First-principles data

HSEsol run on potassium thioarsenate in I-43m finished: theoretical E_g^dir = 3.23 eV, ρ = 2.43 g cm⁻³, energy above the convex hull of competing phases = 22 meV/atom
r2SCANh run on RbAuO2 in Pmn21 finished: theoretical E_g^dir = 2.60 eV, ρ = 7.83 g cm⁻³, energy above the convex hull of competing phases = 102 meV/atom [experiment: RbAuO2 (KCuO2 type, Cmcm): density = 6.2 g/cm³ (X-ray diffraction)]
r2SCAN+U run on MnPb4O5 in P2_1/m finished: theoretical E_g^dir = 1.30 eV
HSE06 run on HfTeS in P3m1 finished: theoretical E_g^dir = 1.24 eV
HSE06 run on PtSr2GeO6 in I4/m finished: theoretical E_g^dir = 1.71 eV
r2SCAN+rVV10 run on lead(II,IV) oxide in C2/m finished: theoretical E_g^dir = 1.56 eV
HSE06 run on PbBaF4 in P4/mmm finished: theoretical E_g^dir = 6.39 eV
HSE06+D3 run on Nb2O3I4 in C2 finished: theoretical E_g^dir = 1.46 eV, theoretical band gap in the presence of spin-orbit coupling = 1.34 eV, ρ = 5.14 g cm⁻³, energy above the convex hull of competing phases = 40 meV/atom
HSE06 run on ordered AgBr0.5Cl0.5 in R-3m finished: theoretical E_g^dir = 2.16 eV, ρ = 5.88 g cm⁻³, energy above the convex hull of competing phases = 30 meV/atom
HSE06 run on PbIrZrLi in F-43m finished: theoretical E_g^dir = 2.37 eV
r2SCAN+rVV10 run on rubidium hexachloroplatinate in Fm-3m finished: theoretical E_g^dir = 2.03 eV
r2SCAN+U run on VMnCs2F6 in Pmma finished: theoretical E_g^dir = 2.71 eV
HSE06 run on Bi2ONI in Cccm finished: theoretical E_g^dir = 2.10 eV
HSE06 run on HfTiO4 in P2/c finished: theoretical E_g^dir = 4.53 eV
HSE06 run on CdV2O6 in Cmce finished: theoretical E_g^dir = 4.26 eV
HSE06+D3 run on B3SeS4 in P1 finished: theoretical E_g^dir = 2.25 eV, ρ = 2.42 g cm⁻³, energy above the convex hull of competing phases = 27 meV/atom
HSEsol run on CdAl2Se4 in R-3m finished: theoretical E_g^dir = 1.49 eV, ρ = 4.62 g cm⁻³, energy above the convex hull of competing phases = 97 meV/atom [experiment: CdAl2Se4 (I-4): band gap = 3.08 eV (13 K, optical energy gap); CdAl2Se4 (tetragonal, chalcopyrite type, I-4): density = 4.54 g/cm³ (calculated from X-ray cell)]
HSE06 run on ZrYI6 in P2/m finished: theoretical E_g^dir = 1.10 eV
HSE06 run on TaTlS3 in Pna2_1 finished: theoretical E_g^dir = 2.14 eV [experiment: TaTlS3 (chain structure of edge-sharing double octahedra, Pnma): band gap = 0.78 eV (powder, optical measurement)]
HSE06 run on SnInTlS4 in P2/m finished: theoretical E_g^dir = 1.97 eV
HSE06 run on AsHBr2 in P21/c finished: theoretical E_g^dir = 3.67 eV
r²SCAN run on zavaritskite (bismuth oxyfluoride) finished: theoretical E_g^dir = 3.46 eV [experiment: band gap = 3.6 eV (direct)]
HSE06 run on CuYK2Sb2 in P-4m2 finished: theoretical E_g^dir = 1.69 eV
HSE06 run on MoSbSe2 in P3m1 finished: theoretical E_g^dir = 1.88 eV